First-principles data

tetragonal Pt$_{2}$CuAl (P4/mmm), neutral Pt antisite on the Al site (Pt$_{\mathrm{Al}}$), 32-atom cell
functional: r2SCAN
mean radial shift ⟨Δr⟩ of the defect's first neighbours (negative if inward): 0.028 Å
greatest distance moved by any host atom: 0.080 Å

Fe2PtPdNi2 (P4/mmm)
functional: PBEsol
volume: 12.4 Å3/atom

trigonal Ba$_{5}$V$_{5}$O$_{14}$ (P-3m1), Mo-for-vanadium substitution (Mo$_{\mathrm{V}}$) (site 2 of 3), 1 in 5
functional: r2SCAN+rVV10
average DOS within approximately ±0.4 eV of the Fermi level: 0.305 states/eV per atom
spin polarization around the Fermi energy: 90.54 %
total spin moment per cell: 6 μB
largest on-site spin moment: 1.785 μB

(0 1 0)-oriented orthorhombic Sc$_{2}$InN$_{3}$ surface (Pmmn), 4.5 Å film
functional: HSEsol
ionisation energy: 4.35 eV

Y3Cu4Zn2 (C2/m), (110) surface, 11.6 Å film
functional: HISS
workfunction: 3.52 eV

(1 0 0)-oriented tetragonal Sr$_{2}$Ti$_{2}$As$_{2}$OF$_{2}$ surface (I4/mmm), 4.0 Å film
functional: HSE06
remark: doubtful: this k-mesh is coarse for a metal
electron affinity (EA): 2.83 eV

monoclinic SnSe$_{5}$ (C2/m), Si-for-Sn substitution (Si$_{\mathrm{Sn}}$), 1 in 6
functional: rVV10
substitution energy: 0.29 eV

monoclinic Ba$_{2}$ZnSi$_{2}$O$_{7}$ (C2/c)
functional: r2SCAN
formation energy per atom: -3.00 eV/atom

trigonal YInSnBr$_{6}$ (P312), neutral interstitial Sn (Sn$_{\mathrm{i}}$), 27-atom cell
functional: HSE06
greatest distance moved by any host atom: 2.495 Å

α-NiMoO4 (C2/m), Mg substituting for Mo (site 1 of 2), 1 in 4
functional: HSE06
remark: doubtful
theoretical largest energy gap near the Fermi level: 0.882 eV
measured: undoped NiMoO4 (C2/m): band gap = 2.0 eV

rock-salt SnSe (Fm-3m)
functional: HISS
theoretical HOMO-LUMO energy gap ΔE$_{HL}$: 0.113 eV

rhombohedral BaSrMgPd (R3m)
functional: AM05
formation energy per atom: -0.29 eV/atom

Ga5N2Sb3 (Cm)
functional: PBEsol
average DOS within approximately ±0.4 eV of the Fermi level: 0.183 states/eV per atom

PtAu5 (Cmmm)
functional: HSE03
average DOS within approximately ±0.2 eV of the Fermi level: 0.249 states/eV per atom

triclinic TiV$_{7}$O$_{16}$ (P1)
functional: HSE06
theoretical band gap E$_{g}$: 1.85 eV

monoclinic MgZn$_{2}$Te$_{3}$ (P2$_{1}$), Au-for-Zn substitution (Au$_{\mathrm{Zn}}$) (site 1 of 2), 1 in 8
functional: HSE06
remark: doubtful: it includes the strain energy of another functional's geometry
substitution energy: 1.90 eV

TlCr5S8 (C2/m), neutral S vacancy (site 3 of 4), 28-atom cell
functional: LDA
remark: not the ground state
theoretical HOMO-LUMO energy gap ΔE$_{HL}$: 0.000 eV

wurtzite AlN (P63mc)
functional: PBEsol
onset of the high-absorption region (α ≥ 10/μm): 5.478 eV
R(589 nm): 14.41 %
optical constant n at 589 nm: 2.224
extinction coefficient at 589 nm: 0.000
optical constant n at 193 nm: 3.221
extinction coefficient at 193 nm: 0.986
measured: refractive index = 2.2

TlSe-type In$_{0.5}$Ga$_{0.5}$Te, Co-for-Ga substitution (Co$_{\mathrm{Ga}}$), 1 in 8
functional: r2SCAN+rVV10
remark: doubtful: the moment doesn't fit the electron count, so bands are partly filled on this k-mesh
total spin moment per cell: 3.019 μB
largest on-site spin moment: 2.331 μB

γ-MnSe
functional: SCAN+rVV10
remark: not the ground state; doubtful: it includes the strain energy of another functional's geometry
formation energy per atom: -0.76 eV/atom
measured: MnSe (α, Fm-3m): formation enthalpy = -177.9 kJ/mol (298.15 K, evaluated from high-temperature and solubility data)

Bi3Sb3S2Te7 (P1), sheet, 2 layers
functional: rVV10
remark: doubtful: two programs disagree under rVV10
hole effective mass m$_{h}$* harmonically averaged over directions: 0.527 m_0

orthorhombic ordered VMoGe$_{1.5}$Si$_{2.5}$ (Amm2), Hf-for-vanadium substitution (Hf$_{\mathrm{V}}$) (next to 3 Ge and 7 Si), 1 in 6
functional: r2SCAN
average DOS within approximately ±0.4 eV of the Fermi level: 0.321 states/eV per atom

orthorhombic Cs$_{2}$TeOF$_{4}$ (Cmcm)
functional: r2SCAN
unit-cell parameter a: 6.688 Å
b lattice parameter: 14.46 Å
unit cell dimension c: 7.243 Å
measured: a = 6.695, b = 14.64, c = 7.171 Å (diffraction, on the paper's own axes)

rhombohedral NaBa$_{3}$SrTa$_{3}$O$_{12}$ (R-3m)
functional: MACE-MPA-0 (machine-learned potential)
formation energy per atom: -3.03 eV/atom